## BeZnTe2 [R3m]
DFT-r2SCAN results
average high-frequency dielectric constant: 7.331
directionally averaged long-wavelength refractive index: 2.708
Δn (n_e − n_o): 0.025

## ordered Rb0.5Na0.5ZnP [P-3m1, trigonal]
DFT-PBEsol results
remark: doubtful
average high-frequency dielectric constant: 8.607
directionally averaged long-wavelength refractive index: 2.934

## anti-Ruddlesden-Popper Ca4Sb2O
DFT-PBEsol results
remark: doubtful
average high-frequency dielectric constant: 9.264
directionally averaged long-wavelength refractive index: 3.044

## KNa2P [Fm-3m]
DFT-PBEsol results
remark: doubtful
average high-frequency dielectric constant: 7.120
directionally averaged long-wavelength refractive index: 2.668

## PInO3 [Cmc2_1, orthorhombic]
DFT-PBEsol results
average high-frequency dielectric constant: 4.232
directionally averaged long-wavelength refractive index: 2.057

## ordered AgGaS1.5Te0.5 [C2, monoclinic]
r2SCAN+D4 results
average high-frequency dielectric constant: 7.090
directionally averaged long-wavelength refractive index: 2.663

## LiCdBiF6 [P3, trigonal]
AM05 results
average high-frequency dielectric constant: 3.114
directionally averaged long-wavelength refractive index: 1.765
Δn (n_e − n_o): 0.052

## Cs3AuI2 [I4/mmm], on the lattice of Rb3AuI2
r2SCAN+D3(BJ) results
average high-frequency dielectric constant: 3.293
directionally averaged long-wavelength refractive index: 1.815
Δn (n_e − n_o): -0.004

## V2MoO8 [Cmm2], -1.5% uniaxial strain along [010]
DFT-PBEsol results
remark: doubtful
average high-frequency dielectric constant: 6.262
directionally averaged long-wavelength refractive index: 2.502

## NaCd2InS4 [I-42m, tetragonal]
r2SCAN+D4 results
average high-frequency dielectric constant: 4.821
directionally averaged long-wavelength refractive index: 2.196

## ordered Mg0.25Hg0.25Zn0.5Se [I-42m, tetragonal]
r2SCAN+D4 results
average high-frequency dielectric constant: 6.522
directionally averaged long-wavelength refractive index: 2.554

## CsSiH2 [C2, monoclinic]
DFT-PBEsol results
average high-frequency dielectric constant: 3.567
directionally averaged long-wavelength refractive index: 1.889

## chalcopyrite ZnSiAs2 [I-42d, tetragonal], pressurized to 2 GPa
DFT-PBEsol results
remark: doubtful
average high-frequency dielectric constant: 12.72
directionally averaged long-wavelength refractive index: 3.566
experiment: ZnSiAs2 (I-42d) at ambient pressure: electronic permittivity 10.475 (along c), refractive index 3.1 (experimental value quoted from a compilation)

## Ba2CN2Br2 [C2/m, monoclinic]
SG4 results
average high-frequency dielectric constant: 3.468
directionally averaged long-wavelength refractive index: 1.862

## Rb2AuAs [Cmcm, orthorhombic]
DFT-r2SCAN results
remark: doubtful
average high-frequency dielectric constant: 6.040
directionally averaged long-wavelength refractive index: 2.458

## ScBiS3 [P2_1/m, monoclinic]
DFT-PBEsol results
remark: doubtful
average high-frequency dielectric constant: 9.168
directionally averaged long-wavelength refractive index: 3.028

## CaBeSi [F-43m, cubic]
DFT-PBEsol results
remark: doubtful
average high-frequency dielectric constant: 13.91
directionally averaged long-wavelength refractive index: 3.729

## CaMgC4 [Cmmm]
DFT-PBEsol results
average high-frequency dielectric constant: 4.000
directionally averaged long-wavelength refractive index: 2.000

## Na2TiF6 [P-31m, trigonal]
DFT-PBEsol results
average high-frequency dielectric constant: 2.240
directionally averaged long-wavelength refractive index: 1.497
Δn (n_e − n_o): 0.014
experiment: Na2TiF6 (hexagonal, P321): refractive index 1.412 (at 589 nm, along c)

## B1 PbTe, uniaxially strained by +1.2% along [111]
SG4 results
remark: doubtful
average high-frequency dielectric constant: 30.43
directionally averaged long-wavelength refractive index: 5.516
experiment: unstrained PbTe (Fm-3m): electronic permittivity 33 (approximate value), refractive index 5.8

## ordered In0.25Ga0.25Al0.5Sb [Cm, monoclinic]
r2SCAN+D3(BJ) results
remark: doubtful
average high-frequency dielectric constant: 12.43
directionally averaged long-wavelength refractive index: 3.525

## Mg2SSe [I-42d]
DFT-PBEsol results
average high-frequency dielectric constant: 4.468
directionally averaged long-wavelength refractive index: 2.114
Δn (n_e − n_o): 0.002

## Ca4PBiBrCl [P2/m, monoclinic]
r2SCAN+D3(BJ)-ATM results
remark: doubtful
average high-frequency dielectric constant: 5.806
directionally averaged long-wavelength refractive index: 2.409

## Ba4PBr5 [Immm, orthorhombic]
DFT-PBEsol results
average high-frequency dielectric constant: 4.144
directionally averaged long-wavelength refractive index: 2.036

## B3As2Sb [Imm2, orthorhombic], -1.2% (010) biaxial strain
DFT-PBEsol results
remark: doubtful
average high-frequency dielectric constant: 10.48
mean κ_lat (T = 300 K): 276.7 W/m·K
κ_l,avg (300 K, no isotope scattering): 330.2 W/m·K
directionally averaged long-wavelength refractive index: 3.237

## BaSr5SO3Te2 [Cm, monoclinic]
DFT-PBEsol results
remark: doubtful
average high-frequency dielectric constant: 5.319
directionally averaged long-wavelength refractive index: 2.306

## ordered RbSe0.75S0.25 [P3m1, trigonal]
HLE16 results
average high-frequency dielectric constant: 2.652
directionally averaged long-wavelength refractive index: 1.629

## SrP2O6 [C2/m, monoclinic]
DFT-r2SCAN results
average high-frequency dielectric constant: 3.148
directionally averaged long-wavelength refractive index: 1.774
experiment: SrP2O6 (amorphous): refractive index 1.5614 (at 546 nm, metaphosphate glass)

## Tl2AsPF8 [C2, monoclinic]
DFT-PBEsol results
average high-frequency dielectric constant: 2.684
directionally averaged long-wavelength refractive index: 1.638

## Rb2TeS2 [Cmc21], +3% biaxial strain in the (001) plane
DFT-PBEsol results
remark: doubtful
average high-frequency dielectric constant: 6.251
directionally averaged long-wavelength refractive index: 2.500

## bixbyite In2O3, (001) plane strained biaxially by +2.4%, remaining dimensions unchanged
DFT-PBEsol results
remark: doubtful
average high-frequency dielectric constant: 5.197
directionally averaged long-wavelength refractive index: 2.280
experiment: unstrained In2O3 (Ia-3): electronic permittivity 4.08 (single crystal), refractive index 2.043 (single crystal, at 800 nm)

## GaAl3P3Sb [Pmm2]
r2SCAN+D4 results
remark: doubtful
average high-frequency dielectric constant: 8.712
directionally averaged long-wavelength refractive index: 2.952